Q: What does r²SCAN give for ordered W₀.₅Mo₀.₅Ru in No. 139?
A: The density of states within about 0.2 eV of the Fermi level is 0.980 states/eV per atom, the mean Fermi velocity is 5.795 10⁵ m/s, the Drude plasma energy (mean over directions) is 8.588 eV, the Drude plasma energy (in the basal plane) is 8.927 eV, the Drude plasma energy (along c) is 7.868 eV and the resistivity times mean free path, ρλ (mean over directions) is 4.642 10⁻¹⁶ Ω m².

Task: estimate the PBEsol+DMFT result for YTiPt in No. 129.
Answer: largest lasting moment of a d shell in the paramagnet 0.145 μB, largest instantaneous moment of a d shell 1.618 μB and mass enhancement of the quasiparticles 1.075

Task: estimate the PBEsol on HSE06 bands + spin-orbit coupling result for AgSiAs in No. 160 (remark: doubtful).
Answer: electron mobility at 300 K (mean over directions) 1707 cm²/(V s) and electron mobility at 300 K (in the basal plane) 1713 cm²/(V s)

Task: estimate the r²SCAN result for YCuO3 in R-3c.
Answer: volume 10.6 Å³ per atom

Task: estimate the PBEsol result for In₄NSbPAs in No. 8 (+1.5% uniaxial strain parallel to [010]).
Answer: energy relative to the unstrained cell 0.892 meV/atom and uniaxial stress, positive in tension 0.839 GPa

Task: estimate the r²SCAN result for Zn4Te3Se in Amm2.
Answer: volume 28.5 Å³ per atom

Task: estimate the PBEsol result for SnGeSTe in No. 6 ((100) plane strained biaxially by -0.5%).
Answer: lattice constant a 4.572 Å, lattice constant b 4.046 Å, lattice constant c 5.818 Å, density 5.421 g/cm³, mean distance to the nearest neighbour 2.674 Å and shortest distance from Sn to its first shell of neighbours 2.717 Å

Task: estimate the SevenNet-0 (machine-learned potential) result for CsAuCaTe₂ in No. 67 (remark: without LO-TO splitting).
Answer: top optical phonon 181 cm⁻¹

Q: What does PET-OMat-S (machine-learned potential) give for Sc₂Ir₃Ga in No. 166 (remark: without LO-TO splitting)?
A: The top optical phonon is 321 cm⁻¹.

Q: What does BLYP give for Y3Au2Ga in P4/mmm?
A: The density of states within about 0.2 eV of the Fermi level is 0.653 states/eV per atom.

Q: What does vdW-DF2 give for Zn₃CdS₂Se₂ in No. 8?
A: The hole mass (harmonic mean over directions) is 0.230 m_e, the shear modulus (Hill average) is 21.26 GPa, the Young's modulus (Hill average) is 55.65 GPa, the highest zone-centre vibration of the computed cell is 268.1 cm⁻¹, the energy of mixing from Cd2SSe and Zn2SSe in the Cm structure is 7.586 meV/atom and the Poisson's ratio (Hill average) is 0.309.

Q: What does r²SCAN give for Ba2LaRuO6 in R-3 (+2% uniaxial strain along [0001], other dimensions held) (remark: not the ground state)?
A: The largest spin moment on one atom is 1.831 μB, the energy relative to the unstrained cell is 3.220 meV/atom and the uniaxial stress, positive in tension is 3.196 GPa.
As measured, unstrained Ba2LaRuO6 (P-1) has an ordered moment of 1.96 μB (powder, for Ru, neutron diffraction).

Task: estimate the rVV10 result for ordered AuBr₀.₅I₀.₅ in No. 101.
Answer: volume 30.5 Å³ per atom

Task: estimate the HSE03 result for VNiGa in I4mm.
Answer: calculated band gap 0.00 eV

Task: estimate the r²SCAN+rVV10 result for SrCoO6I in P312 (on the lattice of SrRhO6I).
Answer: calculated smallest direct gap 1.903 eV

Task: estimate the PBEsol result for Hf2Al in P-62m (on the lattice of Ti2Al).
Answer: lowest optical phonon at the zone centre (negative if imaginary) 109.4 cm⁻¹